DFT results

[r2SCAN+U] Mn2FeO6 [P4_2/mnm] (remark: the magnetic order is undecided): maximum local magnetic moment = 3.37 μB, μ0M = 0.27 T, energy by which FM order is favored over the best competing order = -8 meV per magnetic atom
[r2SCAN] Hf4Sb2H [I4mm]: net spin moment = 0.00 μ_B/atom
[HSE06+D3] AlOBr [Pmmn]: calculated minimum direct energy gap = 5.98 eV, ρ = 4.25 g/cm3, energy above the lowest-energy combination of other phases = 56 meV atom⁻¹
[HSE06] AgZn2InTe4 [I-42m]: calculated band-gap energy = 1.53 eV
[r2SCAN+rVV10] BaIn2Sb2 [P63/mmc]: bulk modulus B = 40 GPa
[PBE] Li2Ga2Se3S [Pc]: ΔHf = -0.95 eV per atom
[HSE06] Cu2Ti3O7 [C2/m]: net spin moment = 0.00 μ_B/atom
[r2SCAN+rVV10] CuB9N9I [P-6]: ΔHf = -1.27 eV per atom
[evGW0 from PBE] RbGeCl3 [R3m]: smallest direct gap from eigenvalue self-consistent GW0 = 2.92 eV; vs lab value: RbGeCl3 (P21/m): optical gap = 3.9 eV (powder, UV-visible absorption edge)
[r2SCAN] Th3Mn2Co3Al [Amm2]: maximum local magnetic moment = 3.56 μB, μ0M = 0.59 T, absolute value of the spin polarization at EF = 0.0 %, energy by which FM order is favored over the best competing order = 8 meV per magnetic atom
[r2SCAN+rVV10] ordered AgI0.5Br0.5 [Pmmm]: net spin moment = 0.00 μ_B/atom
[r2SCAN] BaPtGe2As [I4mm]: ρ = 8.39 g/cm3, energy above the lowest-energy combination of other phases = 10 meV atom⁻¹, atomisation energy per atom = 4.41 eV per atom, DOS at the Fermi level = 0.22 per eV per atom
[r2SCAN+rVV10] RbSc2SbSe5 [P21/m]: ρ = 4.55 g/cm3, energy above the lowest-energy combination of other phases = 7 meV atom⁻¹, atomisation energy per atom = 4.31 eV per atom
[rev-vdW-DF2] Al(OH)2F [P-1]: calculated monolayer Eg,dir − Eg = 0.09 eV, single-layer E_vac − E_VBM (E_vac − EF for a metal) = 7.06 eV, vacuum-level shift from one side of a freestanding layer to the other = 0.00 eV, calculated band gap increase from bulk to freestanding monolayer = -0.12 eV, total magnetic moment per area of an isolated single layer = 0 μB per nm²
[HSE06] SrGeO3 [R-3]: ΔHf = -2.20 eV per atom
[HSE06] Be3H4Cl2 [P1]: calculated band-gap energy = 6.61 eV